Task: estimate the DD-r²SCANH result for BeSe5Zn4 (I-4, #82).
Answer: calculated band gap E_g 3.12 eV

Task: estimate the HSE result for In4Hf2SiO12 (P1).
Answer: calculated band gap E_g 4.13 eV

Q: What does HSE give for stannite Cu2CdSnS4 (I-42m) (+1% uniaxial strain along [100])?
A: The calculated band gap E_g is 1.22 eV.
Measurements on unstrained Cu2CdSnS4 (I-42m) find a band gap of 1.45 eV.

Q: What does PBEsol+DMFT give for Al6CoRu (R3m, #160)?
A: The calculated band gap E_g is 0.00 eV.